| Crystal | Space group | Method | Remark | Total magnetic moment per atom [Bohr magnetons per atom] | experiment |
|---|---|---|---|---|---|
| ScIn3 intermetallic | I4/mmm | r²SCAN | - | 0.00 | - |
| Sr3Ga2O6 | R-3 | r2SCAN0 | - | 0.00 | - |
| FeCo3Ge | Cmcm | r²SCAN | - | 1.51 | - |
| ordered Ba0.75Sr0.25I2 | I4/mmm | r²SCAN | - | 0.00 | - |
| VTcGa intermetallic | P4/mmm | r²SCAN | - | 0.00 | - |
| Sc2CoP (scandium cobalt phosphide) | Amm2 | r²SCAN | - | 0.00 | - |
| NaLaTa2O7 (sodium lanthanum tantalum oxide) | I-4m2 | r²SCAN | - | 0.00 | - |
| SbAsF6OHCl3 | Pnma | r2SCAN+rVV10 | - | 0.00 | - |
| BaGdCl5 | C2/c | r2SCAN+rVV10 | the magnetic order is undecided | 1.00 | - |
| Ba3SiO5 | I4/mcm | HSE06 | - | 0.00 | - |
| Th2PbC2 (thorium lead carbide) | C2/c | r²SCAN | - | 0.00 | - |
| Zr4Co2In4Sn | P2/m | r²SCAN | - | 0.00 | - |
| Ge3P4 | P-43m | r²SCAN | - | 0.00 | - |
| MgAg2SiSe4 | I-42m | r2SCAN+rVV10 | - | 0.00 | - |
| V4Mo3Al intermetallic | P4/mmm | r²SCAN | - | 0.00 | - |
| ZnCoFe4O8 (zinc cobalt iron oxide) | F-43m | r2SCAN+U | - | 1.21 | Co0.5Zn0.5Fe2O4 (alloy, Fd-3m): saturation moment per atom 0.8286 μB (nanostructure, 4 K, VSM to 10 T) |
| LiAlSe2 (lithium aluminum selenide) | Pna2_1 | r2SCAN+rVV10 | - | 0.00 | - |
| In3Se2S2 | C2/m | r²SCAN | - | 0.00 | - |
| In2O5P | P-1 | r²SCAN | - | 0.00 | - |
| Sc2GaAs (scandium gallium arsenide) | Cmcm | r²SCAN | - | 0.00 | - |
| FeNi9Ga2 intermetallic | P4/mmm | r²SCAN | - | 0.61 | - |
| Hf3Co8Ga intermetallic | R3m | r²SCAN | the magnetic order is undecided | 0.77 | - |
| monoclinic CoAs2 | - | r²SCAN | - | 0.00 | - |
| KGe3As3 | Pnma | r2SCAN+rVV10 | - | 0.00 | - |